Simulation summary

PBEsol gives GaAl6P4As3 in R3m (-1% equibiaxial strain in (11-20)) an atomic volume of 21 Å³ per atom.
PET-MAD-S 1.6 (machine-learned potential) predicts that the Ti-V-Ru compound TiV2Ru in Immm has an atomic volume of 14 Å³ per atom.
rVV10 gives Mo3SnS6Se2 in P3m1 an atomic volume of 20 Å³ per atom.
r2SCAN+SOC gives W5Mo in P4/mmm an atomic volume of 16 Å³ per atom.
r²SCAN predicts that the V-Mo compound V3Mo5 in P4/mmm (external pressure of 12 GPa) has an atomic volume of 14 Å³ per atom.
LDA predicts that body-centered cubic vanadium (R-3m symmetry prior to optimization) has an atomic volume of 13 Å³ per atom. As measured, it has a volume of 13.73 Å³/atom (diffraction).
PBEsol gives ZrSi2-type hafnium disilicide (+1% equibiaxial strain in (010)) an atomic volume of 16 Å³ per atom. Experimentally, unstrained HfSi2 (Cmcm) has a volume of 16.23 Å³/atom (diffraction).
PBEsol predicts that the Ti-Mo-Al compound TiMoAl2 in Imm2 has an atomic volume of 15 Å³ per atom.
PBEsol predicts that In5GaAs2Sb4 in C2 (+1.5% biaxial strain in the (001) plane) has an atomic volume of 32 Å³ per atom.
PET-OMAD-S (machine-learned potential) predicts that lutetium gold germanide (LuAuGe) in P6_3mc (+1% axial strain in the [1-100] direction) has an atomic volume of 20 Å³ per atom. As measured, unstrained LuAuGe (P63mc) has a volume of 19.68 Å³/atom (diffraction).
r²SCAN predicts that Li2Ni3Si in R-3m has an atomic volume of 12 Å³ per atom.
PBEsol predicts that tantalum tungsten silicide (Ta2WSi6) in C222 has an atomic volume of 14 Å³ per atom.